DFT results

We ran r2SCAN on Sr3YO4 (Pm-3m) and found that its bulk modulus is 110 GPa. When Pt2GaSn (P63/mmc) is calculated with r2SCAN, the bulk modulus is 153 GPa. We ran r2SCAN+rVV10 on In₂Al₃Sb₅ (C222₁) and found that its bulk modulus is 53 GPa. When Cu₂ZnO₄ (I4₁/amd) is calculated with r2SCAN+U, the bulk modulus is 99 GPa. When MnP-type NiSi is calculated with PBEsol, the bulk modulus is 185 GPa. Experiment gives it a bulk modulus of 165 GPa (powder, 300 K, synchrotron X-ray diffraction in a diamond anvil cell). We ran r2SCAN on Ir₂SnSb (Pmc2₁) and found that its bulk modulus is 148 GPa. When Na2Ni5O10 (C2/m) is calculated with r2SCAN+U, the bulk modulus is 80 GPa. We ran r2SCAN on Ga₆As₄O₁₅ (P1̄) and found that its bulk modulus is 64 GPa. We ran LDA on MgPdF₆ (R3̄) and found that its bulk modulus is 46 GPa. We ran r2SCAN+rVV10 on Cs₂NaZrTeI₅ (I4) and found that its bulk modulus is 17 GPa. We ran r2SCAN on half-Heusler LuPtSb and found that its bulk modulus is 115 GPa. When Cs2RbCa2VMo2O12 (C2/c) is calculated with r2SCAN, the bulk modulus is 46 GPa. When Cs₃Bi₂V₃O₁₂ (C2/c) is calculated with r2SCAN, the bulk modulus is 36 GPa. When SnGeO4 (Cmmm) (no spin) is calculated with r2SCAN+U, the bulk modulus is 230 GPa. We ran r2SCAN on MgRu₂Ir₃ (P4/mmm) and found that its bulk modulus is 258 GPa. When MgAu₂O₄ (C2/c) is calculated with r2SCAN, the bulk modulus is 112 GPa.